Simulation summary

| Crystal | Space group | Case | experimental value | Theory | Remark | Result |
|---|---|---|---|---|---|---|
| LaRu₂Si₂ (001) surface | I4/mmm | - | - | r²SCAN+rVV10 | - | work function 2.08 eV |
| Si: silicon with 3 B added and 4 Si removed, in charge state −2, structure c07990 | - | - | - | PBEsol | - | energy from the start -0.05 eV |
| potassium antimonide | P6₃/mmc | - | band gap = 1.1 eV (α) | r²SCAN+rVV10 | - | computed least direct gap 0.81 eV |
| TlZrTe₂ | R3̄m | - | - | r²SCAN+rVV10 | - | computed band gap 0.00 eV |
| BaPtSi₃ (100) surface | I4mm | - | - | PBE | - | work function 3.57 eV |
| TbTaC₂ | R3̄m | - | - | r2SCAN | - | density 11.40 g/cm³; energy above competing phases -35 meV/atom; states at Fermi level 0.15 per eV per atom |
| molybdenum dinitride (101̄0) surface | P6̄m2 | - | - | r²SCAN+rVV10 | may be polar | surface energy 3.14 J/m2 |
| silver selenate | Fd3̄m | - | - | HSE06 | - | computed least direct gap 1.99 eV |
| gamma-indium monoselenide | - | - | formation enthalpy = -118 kJ/mol (rhombohedral, 298 K) | r²SCAN+rVV10 | - | formation energy -0.65 eV/atom |
| Li₂OsO₅ | Cm | - | - | r²SCAN+rVV10 | - | formation energy -1.42 eV/atom |
| La₂Rh₅B₄ | Fmmm | - | - | r2SCAN | - | density 8.85 g/cm³; energy above competing phases -18 meV/atom; cohesive energy 6.20 eV/atom; states at Fermi level 0.34 per eV per atom |
| GeSe | Cmc21 | - | GeSe (Pnma): volume = 22.57 Å³/atom (diffraction) | r²SCAN+D4 | - | volume 24.2 Å³/atom |
| Cs2TiF6 | P-3m1 | - | - | DD-r²SCANH with spin-orbit coupling | - | computed band gap 10.37 eV |
| crystal of MoTe₂ with niobium doping of 10^20.7 per cm³, thermally annealed at 425 °C following 800 °C growth at anion share 0.7 under hydrogen at 10^0 bar | - | - | - | r²SCAN | - | log10 of the holes per cm³ 20.70; acceptor level 0.0649 eV; log10 of the solubility per cm³ 20.95; supersaturation -0.112 eV |
| Hg₃Te₂Br₂ | I2₁3 | - | volume = 31.01 Å³/atom (diffraction) | r2SCAN | - | volume 32.9 Å³/atom |
| Rb₂HfO₃ | Pnma | - | - | HSE06 | - | magnetic moment 0.00 μB/atom |
| GeO₂ with the CAN topology at 320 K and 6 bar | - | Cl₂ diluted to 5% in N₂ | - | r²SCAN-D4 | - | selectivity 504 |
| AcIr₂Al₃ | P6/mmm | - | - | PBE | - | volume 19.1 Å³/atom |
| Ge in MFS-type silica with 3 Ge | - | - | - | PBE-D3 | - | binding of CH3CN 56.5 kJ/mol; density 2.09 g/cm³; largest sphere that passes 4.4 Å |
| BaAgP | P4/nmm | - | - | HSE06 | - | computed band gap 0.14 eV |
| Al | Fm-3m | (111) surface | Al (Fm-3m): mean surface energy = 1.14 J/m² (at 23-32% of melting temperature, possibly oxidized surface, void annealing) | PBE | - | surface energy 0.82 J/m2 |
| BaBiCoO₄ | P2₁/c | - | - | r²SCAN+U | - | formation energy -1.85 eV/atom |
| copper aluminum sulfide | R3m | - | - | HSE06+D3 | - | magnetic moment 0.00 μB/atom |
| L21 ScCu₂In | - | - | - | r2SCAN | - | formation energy -0.36 eV/atom |